Rb2InAlF6 (Cm) by r²SCAN+rVV10 -> volume 16.9 Å³/atom
AgIn2S3Br (Imm2) by r²SCAN -> volume 24.1 Å³/atom
CaNiIn2 (Cmcm) by r²SCAN -> volume 21.3 Å³/atom
Cs2InCl4 (Cmmm) by r²SCAN+rVV10 -> volume 35.8 Å³/atom
NaCaTaSe2S2 (Pnma) by r²SCAN+rVV10 -> volume 27.7 Å³/atom
Na2Pt3Se4 (Fmmm) by r²SCAN+rVV10 -> volume 22.5 Å³/atom
KGaS2 (I-42d) by GGA-PBE -> volume 26.3 Å³/atom
Li3Sr3H7I2 (P4mm) by GGA-PBEsol -> volume 18.2 Å³/atom
AgSb6PTe2 (R-3m) by r²SCAN+rVV10 -> volume 27.0 Å³/atom
Rb2Na2BeP2 (R-3m) by r²SCAN -> volume 30.1 Å³/atom
MoNiB2 (Pnma) by r²SCAN -> volume 9.1 Å³/atom
LiLaSn2 (Cmcm) by r²SCAN+rVV10 -> volume 24.9 Å³/atom
LiTaOF4 (Imm2) by PBE0 -> volume 14.1 Å³/atom
sodium lanthanum titanate (R32) by r²SCAN -> volume 11.5 Å³/atom
KTlO (Cm) by r²SCAN -> volume 24.0 Å³/atom [lab value: KTlO (C2/m): volume = 23.41 Å³/atom (diffraction)]
CuBeP (F-43m) by HSE -> volume 12.8 Å³/atom
niobium pentoxide (Cm), spin-restricted by r²SCAN -> volume 14.7 Å³/atom [lab value: Nb2O5 (C2/c): volume = 11.91 Å³/atom (diffraction)]
ScCoAl2 (Fm-3m) by r²SCAN -> volume 14.7 Å³/atom
Cr2MnB12 (Pnnm) by r²SCAN -> volume 7.3 Å³/atom
MgZrOs2 (Fm-3m) by r²SCAN+rVV10 -> volume 16.1 Å³/atom
TaNbB4 (Cmcm) by r²SCAN -> volume 9.2 Å³/atom
SrCaIBr3 (P21) by r²SCAN+rVV10 -> volume 32.9 Å³/atom
MgZrN2 (R-3m) by r²SCAN -> volume 11.5 Å³/atom
NaLiMg2H6 (R3) by GGA-PBEsol -> volume 10.3 Å³/atom